First-principles data

crystal & symmetry & system & functional & volume [Å³ per atom] & lab value \\
\hline
cubic LaAlO$_{3}$ & Pm$\bar{3}$m, no. 221 & +1% biaxial strain in the (001) plane & revPBE+D3(BJ) & 11 & unstrained LaAlO3 (Pm-3m): volume 11.08 Å³/atom (diffraction) \\